DFT results

Formula  Space group  System  Theory  Atomic volume [Å³/atom]  experiment
ordered KCl₀.₅Br₀.₅  R3̄m  +1.5% strain applied along the [112̄0] axis  SevenNet-l3i5+D3(BJ) (machine-learned potential)  33.1  -
NiMn₂O₃  P3̄m1  -  rigid-ion Morse (force field)  10.3  -
baddeleyite-type titanium dioxide  P2₁/c  -  PET-OMat-S (machine-learned potential)  10.0  volume 8.68 Å³/atom (diffraction)
IrAl  R3̄m  -  PET-OMat-S (machine-learned potential)  14.4  -
KAgSiF6  F-43m  -  r2SCAN  15.4  -
NiCoHfSi₂  I4̄m2  ε_biax = +2.4% in the (001) plane  PET-OMat-S (machine-learned potential)  13.7  -
Al₂GaAs₃  P3m1  -  PBEsol  22.8  -
CSn2  Imma  -  PET-OMAD-S (machine-learned potential)  20.3  -
ordered Ge₀.₂₅Si₀.₇₅O₂  Immm  ε_biax = +1.5% in the (001) plane  PBEsol  8.5  -
Fe₅Li₄Sb₃O₁₆  P1  -  PBE+U  11.4  -
BiYTeSe  R3m  -  PBEsol  29.3  -
TiSnS4  Imma  -1% uniaxial strain along [010]  SevenNet-l3i5 (machine-learned potential)  22.5  -
B₂NP  R3m  ε_biax = -1.6% in the (0001) plane  GFN1-xTB (tight binding)  8.7  -
hcp silver  -  ε_biax = -1.2% in the (101̄0) plane  EAM (force field)  16.9  unstrained Ag (P63/mmc): volume 17.81 Å³/atom (diffraction)
ordered InP₀.₅Sb₀.₅  R3m  ε_biax = +2% in the (0001) plane  PET-OMat-S (machine-learned potential)  32.3  -
TiGe  F4̄3m  -  vdW-DF-cx  24.5  -
Ge2SeTe  R-3m  at 1 GPa  PET-OMAD-S (machine-learned potential)  23.2  -
Ta3CrO8  Immm  -  SevenNet-l3i5 (machine-learned potential)  12.1  -
Ba2LaNbO6  C2/m  -1% biaxial strain in the (001) plane  PBEsol  15.8  unstrained Ba2LaNbO6 (C2/m): volume 15.61 Å³/atom (300 K, diffraction)
ZrHf₃CN₃  R3m  +1% strain applied along the [0001] axis  LDA  11.6  -
NbRuO₄  Cmmm  -  MACE-MPA-0 (machine-learned potential)  11.7  -
CdAuDy₆  Pm3̄  at p = 6 GPa  MACE-MPA-0 (machine-learned potential)  25.1  -
RuHfSn₂O₆  P4/mmm  at p = 8 GPa  SevenNet-l3i5 (machine-learned potential)  12.8  -
GeSi5N8  R-3m  -0.75% biaxial strain in the (0001) plane  PET-OMat-S+D3(BJ) (machine-learned potential)  8.4  -